Compound & Symmetry & Case & measured & Method & Remark & Formation enthalpy [eV per atom] \\
\hline
tetragonal IrCuAl₄ & I422 & - & - & PET-MAD-S 1.6 (machine-learned potential) & - & -0.46 \\
rhombohedral Ga₂TeSe & R3m & - & - & optB88-vdW & doubtful: it includes the strain energy of another functional's geometry & -0.45 \\
trigonal Pb₃Si₂GeC₆ & P31m & - & - & GGA-PBE & - & 0.90 \\
orthorhombic PtSi & Pnma & - & formation enthalpy = -120 kJ/mol (298.15 K) & optB88-vdW & doubtful: it includes the strain energy of another functional's geometry & -0.56 \\
monoclinic ZrHfTi₂N₄ & C2/m & - & - & RPBE & doubtful: it includes the strain energy of another functional's geometry & -1.50 \\
trigonal In₃GaTe₂Se₂ & P3m1 & - & - & r²SCAN & doubtful: it includes the strain energy of another functional's geometry & -0.54 \\
monoclinic NbMoS₃Se & Cm & 2D form, thickness 1 layer & - & PBE+D3(BJ) & - & -0.89 \\
orthorhombic germanium monosulfide & Pnma & 2D form, thickness 1 layer & - & DFT-LDA & doubtful: it includes the strain energy of another functional's geometry & -0.28 \\